DFT results

AgCu3O2 (P2) | DFT (PBEsol) | volume 13.7 Å³/atom
tetragonal TiMoIr3Co3 (P-4m2) | DFT (PBEsol) | volume 12.7 Å³/atom
trigonal Sr3SSe2 (P-3m1) | r2SCAN meta-GGA | volume 29.8 Å³/atom
tetragonal LiCd2GaS4 (I-42m), biaxial ε_∥ = -3%, (001) plane | DFT (PBEsol) | volume 21.7 Å³/atom
rhombohedral In4BAs4Sb (R3m), under an applied pressure of 3 GPa | MACE-MPA-0 (machine-learned potential) | volume 26.5 Å³/atom
orthorhombic LaRhIn2 (Cmcm) | HISS | volume 23.0 Å³/atom; vs experiment: volume = 22.85 Å³/atom (diffraction)
Na2ThP2 (P-3m1), +3% uniaxial strain along [0001] | r²SCAN+SOC | volume 25.0 Å³/atom
monoclinic Ca3Al2As4 (C2/c), biaxial ε_∥ = -2.4%, (010) plane | DFT (PBEsol) | volume 22.7 Å³/atom
Pt4Ag3 (I4/mmm) | EAM (force field) | volume 15.6 Å³/atom
orthorhombic Cu3BiS2Te2 (Cmm2) | PET-OMat-S (machine-learned potential) | volume 23.8 Å³/atom
tetragonal AgSc2AsSe2 (I-4m2) | MS0 | volume 28.1 Å³/atom
Ti2AlN (P63/mmc), -2% uniaxial strain along [1-100] | MACE-MPA-0 (machine-learned potential) | volume 13.0 Å³/atom
orthorhombic Al2BiSbO8 (Cmmm) | PET-OMAD-S (machine-learned potential) | volume 10.8 Å³/atom
monoclinic Sc5Rh (C2/m) | HSE06 hybrid DFT | volume 22.3 Å³/atom
trigonal Cd5ZnS4Te2 (P3m1) | r2SCAN meta-GGA | volume 27.4 Å³/atom
cubic NiCo (Pm-3m) | AM05 | volume 10.5 Å³/atom
Rb2HgSiSe4 (I-42m) | r2SCAN meta-GGA | volume 29.7 Å³/atom
tetragonal Cu2AlBSe4 (I-4) | vdW-DF3-opt1 | volume 19.0 Å³/atom
tetragonal PdO (P42/mmc) | DFT-LDA | volume 12.0 Å³/atom; vs experiment: volume = 12.23 Å³/atom (diffraction)
tetragonal OsGa3 (P42/mnm), under an applied pressure of 9 GPa | DFT (PBEsol) | volume 16.7 Å³/atom
ZrTa2Pd3Zn6 (Imm2) | r2SCAN meta-GGA | volume 15.4 Å³/atom
rhombohedral Sc6GaN7 (R-3) | DFT (PBEsol) | volume 10.9 Å³/atom
hexagonal RbScTe2 (P63/mmc) | r²SCAN+D3(BJ) | volume 33.5 Å³/atom
monoclinic CuNiGe3O8 (Cm), biaxial ε_∥ = -1.5%, (100) plane | BEEF-vdW | volume 10.6 Å³/atom